Calculated properties

r2SCAN run on BaLa₄Si₃O₁₃ (space group P6₃, hexagonal) finished: Raman shift of the strongest line = 381 cm⁻¹, percentage contribution of the strongest mode to the total integrated Raman intensity = 16, scattering efficiency of the strongest Raman line = 48 ×10⁻⁹ per cm per sr, combined scattering efficiency of all Raman-active modes = 290 ×10⁻⁹ per cm per sr, directionally averaged high-frequency permittivity = 3.53
r2SCAN run on Zn₂GeSiN₄ (space group P2₁, monoclinic) finished: Raman shift of the strongest line = 627 cm⁻¹, percentage contribution of the strongest mode to the total integrated Raman intensity = 45, scattering efficiency of the strongest Raman line = 110 ×10⁻⁹ per cm per sr, combined scattering efficiency of all Raman-active modes = 250 ×10⁻⁹ per cm per sr, directionally averaged high-frequency permittivity = 5.11
r2SCAN run on Ag₂Al₂SeS₃ (space group C2, monoclinic) finished: Raman shift of the strongest line = 272 cm⁻¹, percentage contribution of the strongest mode to the total integrated Raman intensity = 41, scattering efficiency of the strongest Raman line = 510 ×10⁻⁹ per cm per sr, combined scattering efficiency of all Raman-active modes = 1200 ×10⁻⁹ per cm per sr, directionally averaged high-frequency permittivity = 5.47
r2SCAN run on KB₂₁H₁₈ (space group C2, monoclinic) finished: Raman shift of the strongest line = 363 cm⁻¹, percentage contribution of the strongest mode to the total integrated Raman intensity = 9, scattering efficiency of the strongest Raman line = 120 ×10⁻⁹ per cm per sr, combined scattering efficiency of all Raman-active modes = 1400 ×10⁻⁹ per cm per sr, directionally averaged high-frequency permittivity = 2.98
r2SCAN run on LaAlWO₆ (space group P312, trigonal) finished: Raman shift of the strongest line = 823 cm⁻¹, percentage contribution of the strongest mode to the total integrated Raman intensity = 40, scattering efficiency of the strongest Raman line = 260 ×10⁻⁹ per cm per sr, combined scattering efficiency of all Raman-active modes = 660 ×10⁻⁹ per cm per sr, directionally averaged high-frequency permittivity = 4.14
r2SCAN run on SrCaAl₄O₈ (space group Imm2, orthorhombic) finished: Raman shift of the strongest line = 502 cm⁻¹, percentage contribution of the strongest mode to the total integrated Raman intensity = 36, scattering efficiency of the strongest Raman line = 22 ×10⁻⁹ per cm per sr, combined scattering efficiency of all Raman-active modes = 61 ×10⁻⁹ per cm per sr, directionally averaged high-frequency permittivity = 2.84
r²SCAN+rVV10 and r²SCAN run on BiAl₂Te₄ (space group P4/nnc, tetragonal) finished: Raman shift of the strongest line = 94 cm⁻¹, percentage contribution of the strongest mode to the total integrated Raman intensity = 38, scattering efficiency of the strongest Raman line = 6700 ×10⁻⁹ per cm per sr, combined scattering efficiency of all Raman-active modes = 18000 ×10⁻⁹ per cm per sr, directionally averaged high-frequency permittivity = 9.23
r2SCAN run on CaYAl₃O₇ (space group Cmm2, orthorhombic) finished: Raman shift of the strongest line = 631 cm⁻¹, percentage contribution of the strongest mode to the total integrated Raman intensity = 12, scattering efficiency of the strongest Raman line = 13 ×10⁻⁹ per cm per sr, combined scattering efficiency of all Raman-active modes = 100 ×10⁻⁹ per cm per sr, directionally averaged high-frequency permittivity = 3.07
r²SCAN+rVV10 and r²SCAN run on molybdenum sulfide selenide (space group P3̄m1, trigonal) finished: Raman shift of the strongest line = 297 cm⁻¹, percentage contribution of the strongest mode to the total integrated Raman intensity = 63, scattering efficiency of the strongest Raman line = 3200 ×10⁻⁹ per cm per sr, combined scattering efficiency of all Raman-active modes = 5000 ×10⁻⁹ per cm per sr, directionally averaged high-frequency permittivity = 12.34
r²SCAN+rVV10 and r²SCAN run on Ga2Te2Se (space group Cc) finished: Raman shift of the strongest line = 127 cm⁻¹, percentage contribution of the strongest mode to the total integrated Raman intensity = 47, scattering efficiency of the strongest Raman line = 6900 ×10⁻⁹ per cm per sr, combined scattering efficiency of all Raman-active modes = 15000 ×10⁻⁹ per cm per sr, directionally averaged high-frequency permittivity = 8.19
r2SCAN run on ordered Mg₀.₅Cd₀.₅S (space group P4̄m2, tetragonal) finished: Raman shift of the strongest line = 87 cm⁻¹, percentage contribution of the strongest mode to the total integrated Raman intensity = 80, scattering efficiency of the strongest Raman line = 230 ×10⁻⁹ per cm per sr, combined scattering efficiency of all Raman-active modes = 290 ×10⁻⁹ per cm per sr, directionally averaged high-frequency permittivity = 4.52
r2SCAN run on SrAg₂GeS₄ (space group I222, orthorhombic) finished: Raman shift of the strongest line = 358 cm⁻¹, percentage contribution of the strongest mode to the total integrated Raman intensity = 49, scattering efficiency of the strongest Raman line = 2900 ×10⁻⁹ per cm per sr, combined scattering efficiency of all Raman-active modes = 5900 ×10⁻⁹ per cm per sr, directionally averaged high-frequency permittivity = 6.08
r2SCAN run on ordered Ga₁.₇₅Al₀.₂₅O₃ (space group P1̄, triclinic) finished: Raman shift of the strongest line = 773 cm⁻¹, percentage contribution of the strongest mode to the total integrated Raman intensity = 19, scattering efficiency of the strongest Raman line = 26 ×10⁻⁹ per cm per sr, combined scattering efficiency of all Raman-active modes = 140 ×10⁻⁹ per cm per sr, directionally averaged high-frequency permittivity = 3.66
r2SCAN run on Ca₂Ti₇O₁₆ (space group R3̄, rhombohedral) finished: Raman shift of the strongest line = 262 cm⁻¹, percentage contribution of the strongest mode to the total integrated Raman intensity = 17, scattering efficiency of the strongest Raman line = 370 ×10⁻⁹ per cm per sr, combined scattering efficiency of all Raman-active modes = 2200 ×10⁻⁹ per cm per sr, directionally averaged high-frequency permittivity = 6.17
r2SCAN run on Zr₂FePdBi₂ (space group I4̄2d, tetragonal) finished: Raman shift of the strongest line = 74 cm⁻¹, percentage contribution of the strongest mode to the total integrated Raman intensity = 22, scattering efficiency of the strongest Raman line = 5500 ×10⁻⁹ per cm per sr, combined scattering efficiency of all Raman-active modes = 25000 ×10⁻⁹ per cm per sr, directionally averaged high-frequency permittivity = 20.61
r²SCAN+rVV10 and r²SCAN run on Pb₃SnTe₄ (space group Pmn2₁, orthorhombic) finished: Raman shift of the strongest line = 75 cm⁻¹, percentage contribution of the strongest mode to the total integrated Raman intensity = 20, scattering efficiency of the strongest Raman line = 79000 ×10⁻⁹ per cm per sr, combined scattering efficiency of all Raman-active modes = 390000 ×10⁻⁹ per cm per sr, directionally averaged high-frequency permittivity = 14.47; vs experimental value: Sn0.25Pb0.75Te (alloy, Fm-3m): electronic permittivity 38 (film, 300 K, infrared reflectivity)